TlCuO2 (space group R-3m) | r²SCAN+U | average volume per atom 15.2 Å³ per atom
Al<sub>3</sub>FeCu<sub>12</sub>S<sub>16</sub> (space group No. 217) | r2SCAN | average volume per atom 17.8 Å³ per atom
CuI (space group No. 129) | optB86b-vdW | average volume per atom 26.2 Å³ per atom; vs measured: CuI (F-43m): volume 27.74 Å³/atom (diffraction)
ordered W<sub>0.52</sub>Mo<sub>0.48</sub>Se<sub>0.96</sub>S<sub>1.04</sub> (space group No. 174) | HSE06+D3 | average volume per atom 18.6 Å³ per atom
Zr<sub>2</sub>ScB<sub>4</sub>N (space group No. 160) | r2SCAN | average volume per atom 10.6 Å³ per atom
PdSc<sub>2</sub>Th (space group No. 63) | r2SCAN | average volume per atom 24.0 Å³ per atom
VTiO<sub>4</sub> (space group No. 39) | r2SCAN | average volume per atom 11.5 Å³ per atom
Pt<sub>3</sub>Te<sub>2</sub> (space group No. 12) | r²SCAN+D4 | average volume per atom 21.9 Å³ per atom
TcTiHf<sub>2</sub> (space group No. 225) | PBEsol | average volume per atom 17.8 Å³ per atom
SnAl<sub>2</sub>Zn<sub>2</sub>As<sub>4</sub>Se (space group No. 119) | r2SCAN | average volume per atom 24.0 Å³ per atom
Pd<sub>7</sub>Se<sub>2</sub> (space group No. 14) | r2SCAN | average volume per atom 15.8 Å³ per atom; vs measured: volume 15.45 Å³/atom (diffraction)
GaS (space group No. 166) | HSEsol | average volume per atom 22.3 Å³ per atom; vs measured: GaS (P63/mmc): volume 21.57 Å³/atom (diffraction)